DFT results

compound	space group	system	expt.	method	calculated minimum direct band gap [eV]
RbCu2VS4	#40	geometry: r2SCAN	band gap 1.45 eV (optical measurement)	PBE0	2.95